First-principles data

At the r2SCAN+rVV10 level, indium(III) antimonide shows an incompressibility of 46 GPa. Measurements on InSb (F-43m) find a bulk modulus of 46.9 GPa.
At the r2SCAN+rVV10 level, Pt3AuIn7Sn (space group R3m) shows an incompressibility of 105 GPa.
At the r2SCAN level, Rb₃Au₇ (space group #65) shows an incompressibility of 55 GPa.
According to r2SCAN, CoFe₂N₃ (space group #44) has an incompressibility of 149 GPa.
At the PBEsol level, ScRhAl₂ (space group #63) shows an incompressibility of 118 GPa.
At the r2SCAN level, Ca₃Al₂Ge₃O₁₂ (space group #142) shows an incompressibility of 159 GPa.
At the r2SCAN+rVV10 level, MgSiTe3 (space group R-3) shows an incompressibility of 24 GPa.
According to PBEsol, half-Heusler MgAuSn (space group #216) has an incompressibility of 78 GPa.
At the r2SCAN+rVV10 level, WFeGe (space group #216) shows an incompressibility of 240 GPa.
At the r2SCAN level, Tl₂Ba₂Bi₂Mg₁₁F₃₄ (space group #2) shows an incompressibility of 60 GPa.
At the r2SCAN level, PaCoGe (space group #62) shows an incompressibility of 119 GPa.
According to r2SCAN, rock-salt magnesium selenide (space group #225) has an incompressibility of 66 GPa. As measured, MgSe (Fm-3m) has a bulk modulus of 62.8 GPa (powder, energy-dispersive X-ray diffraction under pressure).
According to r2SCAN, Ta₂Fe₄GaAl (space group #123) has an incompressibility of 241 GPa.
According to r2SCAN+rVV10, KAl₃SnP₄ (space group #186) has an incompressibility of 62 GPa.
At the r2SCAN level, Sr2YN2 (space group R-3m) shows an incompressibility of 48 GPa.
At the r2SCAN level, CeHfAsO₆ (space group #149) shows an incompressibility of 152 GPa.